Computed values

PBE predicts that a (010) slab of YSc2N3 in Immm (9.4 Å film) has a VBM depth below vacuum of 3.3 eV.
PET-MAD-S 1.6 (machine-learned potential) predicts that Cd6S4TeSe in Cm has an incompressibility of 63 GPa.
PBEsol predicts that InGaO3 in R3c has an a-axis lattice constant of 5.262 angstrom and a cell parameter along the c axis of 13.79 angstrom.
PBE+D3(BJ) predicts that Sb2SeTe2 in R3m has an a-axis lattice constant of 4.193 angstrom, a cell parameter along the c axis of 29.09 angstrom, a ρ of 6.495 g/cm3, an average nearest-neighbour interatomic distance of 2.954 angstrom and a mean interlayer spacing ⟨d⟩ of 9.698 angstrom.
PBE+D3(BJ) predicts that a two-dimensional crystal of Bi2Sb2SeTe5 in Pm (1 layer) (remark: doubtful) has a VBM depth below vacuum of 5.1 eV.
MACE-MPA-0+D3(BJ) (machine-learned potential) predicts that a (010) slab of AlTaN2O in Cc (6.1 Å film) has a γ_surf of 1.6 J/m2.
r2SCAN+D3(BJ) gives an As-on-Se substitution (site 4 of 4) in Mo4S3Se4Te in Pm (1 in 8) a substitution energy E_sub of 1.5 eV.
When GaP0.5As0.5 (alloy, F-43m) is measured, the band gap is 2.05 eV. PBEsol+D3(BJ) predicts that CuAu-ordered Ga2PAs in P-4m2 has a calculated largest energy gap near the Fermi level of 1.174 eV and a calculated energy of the lowest unoccupied state relative to the highest occupied state of 1.174 eV.
PBE predicts that Ag3Zn in Pm-3m has an average DOS within approximately ±0.2 eV of the Fermi level of 0.267 states/eV per atom and a ⟨vF⟩ of 12.40 10⁵ m/s.
PBE gives a neutral H interstitial in Hf3Si3N8 in R3 (28-atom cell) a calculated largest energy gap near the Fermi level of 2.739 eV and a calculated energy of the lowest unoccupied state relative to the highest occupied state of 0.000 eV.
PBE+D3(BJ) predicts that a two-dimensional crystal of MoSeTe in P-3m1 (2 layers) has a hole effective mass mh* harmonically averaged over directions of 0.763 m₀.
PBEsol predicts that Hf3C2N in I4/mmm has an a-axis lattice constant of 3.235 angstrom and a cell parameter along the c axis of 13.73 angstrom.
r2SCAN+rVV10 predicts that a (010) slab of Zr3MoC4 in C2/m (8.1 Å film) has a vacuum work function of 3.3 eV.
PBE+D3 gives Al7SnTe2Se2S4 in P3m1 (close pair) a calculated energy of the lowest unoccupied state relative to the highest occupied state of 0.000 eV.
PBEsol gives a (100) slab of TiAl3-type VPt3 (5.8 Å film) a γ_surf of 2.6 J/m2.
GLLB-SC predicts that CaH2O2 in P-3m1 has a calculated min. direct gap of 8.324 eV.
PBE gives a neutral Nb antisite on the Sc site in ScNbH2 in Pmmm (32-atom cell) an average outward displacement of the defect's nearest neighbors of -0.071 angstrom and a maximum displacement of a host atom from its unrelaxed position of 0.076 angstrom.
PBEsol predicts that a (100) slab of ordered W0.5Mo0.5Si2 in C2/m (11.7 Å film) has an average DOS within approximately ±0.2 eV of the Fermi level of 0.415 states/eV per atom.
PBE predicts that a (110) slab of FeCu in P4/mmm (5.2 Å film) has a net spin moment of 1.5 Bohr magnetons per atom.
r2SCAN+rVV10 predicts that a two-dimensional crystal of MnSb2F12 in P-1 (1 layer) has a VBM depth below vacuum of 8.4 eV.
r2SCAN gives CoNi3Si8 in Pmmm a calculated bandgap of 0.0 eV.
r2SCAN+D3(BJ) gives a Sb-on-Se substitution (site 4 of 4) in SnSSe in Cm (1 in 8) (remark: doubtful: it includes the strain energy of another functional's geometry) a substitution energy E_sub of 2.2 eV.
PBE predicts that a (100) slab of GaScO3 in C2/m (19.0 Å film) has a VBM depth below vacuum of 6.5 eV.
MACE-MPA-0 (machine-learned potential) gives a neutral S monovacancy (next to 3 Al and 1 Fe) in HgFeAl4S8 in F-43m (28-atom cell, from the pure elements) a formation enthalpy of 2.8 eV.
Experimentally, bulk KO3Cl (P21/m) has a band gap of 8.0 eV (reflection and photoemission yield spectra). HSE06@PBE gives a (100) slab of KO3Cl in Pnma (13.8 Å film) a calculated bandgap of 6.9 eV.
LDA gives a two-dimensional crystal of Hf3TaSe8 in C2/m (2 layers) a calculated bandgap of 0.0 eV.
PBEsol predicts that a neutral Th monovacancy in ThGeSe in I4/mmm (30-atom cell, from the pure elements) (remark: doubtful) has a formation enthalpy of 5.1 eV.
PBEsol gives a (100) slab of TaZrCu in I4mm (7.2 Å film) a γ_surf of 2.3 J/m2.
PET-OMAD-S (machine-learned potential) predicts that a (110) slab of NaC in I41/acd (4.8 Å film) has a γ_surf of 0.4 J/m2.
PBE predicts that Cd substituting for In in wurtzite InN in P63mc (1 in 18) (remark: doubtful: it includes the strain energy of another functional's geometry) has a substitution energy E_sub of 2.0 eV.
HSE06@PBE gives a Ge-on-Bi substitution (3-fold site) in α-Bi2SeO5 in Aem2 (1 in 8) (remark: doubtful) a calculated largest energy gap near the Fermi level of 1.610 eV.
r2SCAN+D3(BJ)-ATM gives ordered CdS0.25Se0.75 in Cm (remark: doubtful: it includes the strain energy of another functional's geometry) a formation energy of -0.8 eV atom⁻¹.